First-principles data

4H-Ag [P63/mmc] by EAM (force field) → volume 17.2 Å^3/atom [measured: volume 18.04 Å³/atom (diffraction)]
ZrZn3 [Pm-3m] by PET-OMat-S (machine-learned potential) → shear modulus (VRH average) 37.62 GPa, Young's modulus (Voigt–Reuss–Hill average) 99.37 GPa, second-order elastic constant C11 112.7 GPa, second-order elastic constant C12 82.22 GPa, second-order elastic constant C44 67.78 GPa, Poisson's ratio from the Hill-averaged bulk and shear moduli 0.321
YNbSe2Te2 [P-6m2], at 4 GPa by r²SCAN+D3(BJ) → density of states within about 0.2 eV of the Fermi energy 0.873 states/eV per atom
SnSi2O6 [C222] by DFT (PBE) → calculated E_gap 3.19 eV
Co3Ge2S2 [R-3m] by DFT (PBE) → magnetic moment 0.11 μB/atom
B20 CoGe by DFT (PBEsol) → volume 11.9 Å^3/atom
MnS [Cmc21], -1% uniaxial strain along [001] by DFT (PBEsol) → magnetic moment 0.00 μB/atom
wurtzite BP [P63mc] by rev-vdW-DF2 → longitudinal wave velocity of the polycrystalline aggregate 11.34 km/s, shear sound speed (polycrystalline) 7.407 km/s, Debye temperature Θ_D from the average sound velocity 1065 K [measured: BP (F-43m): Debye temperature 985 K]
OsTiP [P-62m], (10-10) in-plane biaxial strain of -2% by vdW-DF2 → volume 14.6 Å^3/atom
Mg4SSeTe2 [P3m1] by MACE-MPA-0 (machine-learned potential) → E_f -1.08 eV per atom
In3PAs2 [P3m1] by PBE+D3 → E_f -0.25 eV per atom
Mn3O4 [Fdd2] by PET-OMat-S (machine-learned potential) (remark: doubtful) → volume 12.0 Å^3/atom [measured: Mn3O4 (I41/amd): volume 11.22 Å³/atom (diffraction)]
O3-ScNaO2 by DFT (PBE) → calculated E_gap 4.04 eV
Al5N3As2 [I-4m2] by PET-OMat-S (machine-learned potential) → volume 14.7 Å^3/atom
RuZrSi [P-62m] by revTPSS → volume 15.7 Å^3/atom [measured: volume 15.78 Å³/atom (diffraction)]
Pt2Pd2GeSi3 [Pm], -1.6% biaxial strain in the (001) plane by DFT (r2SCAN) → density of states within about 0.2 eV of the Fermi energy 0.271 states/eV per atom
SnTiPb2O6 [P4mm] by WC → harmonic average of the effective mass of holes over crystal directions 0.664 m₀
ZrHf2O6 [I4/mmm] by DFT (PBEsol) → E_f -3.59 eV per atom
Au5Sb [R32] by MACE-MPA-0 (machine-learned potential) → K_0 110 GPa
Hg4Ni [Im-3m], at p = 1.5 GPa by DFT (r2SCAN) → volume 22.2 Å^3/atom
InScN2 [P3m1] by PBE0 → calculated minimum direct band gap 3.114 eV
alpha-MnTe [P63/mmc], spins alternating (0001) planes by DFT (PBEsol) → volume 22.6 Å^3/atom [measured: MnTe (P63/mmc): volume 25.25 Å³/atom (diffraction)]
Li3As [P6/mmm] by DFT (PBE) → K_0 26 GPa
B1 CaTe, at p = 0.5 GPa by SevenNet-0 (machine-learned potential) (remark: without LO-TO splitting) → highest phonon wavenumber at q = 0 (without LO–TO splitting) 126 cm⁻¹
NiCoRuSi6 [Imm2] by PET-OMat-S (machine-learned potential) → K_0 163 GPa
V2NiS5, sheet by DFT (PBE) → calculated E_gap 0.00 eV
Bi4AsO4I [C2/m] by DFT (PBEsol) → minimum distance from O to its nearest neighbors 2.234 Å, maximum distance from O to its first-shell neighbors 2.396 Å
NiRh5Co10 [Pm] by DFT (PBEsol) → E_f 0.04 eV per atom
fluorite TiO2 by PBE0 → calculated E_gap 3.38 eV [measured: TiO2 (phase not stated): band gap 3.0 eV (bulk)]
Ga4Cr [C2/m] by PET-OMat-S (machine-learned potential) (remark: doubtful: it relaxed to a cell whose proportions differ from the given one's by over 8%) → volume 15.2 Å^3/atom
NiVSi [F-43m], (111) in-plane biaxial strain of +3% by DFT (PBEsol) (remark: doubtful) → strain-induced change in total energy 23.21 meV per atom
MnCdTe2 [P-3m1] by DFT (PBE) (remark: not the ground state) → E_f -0.16 eV per atom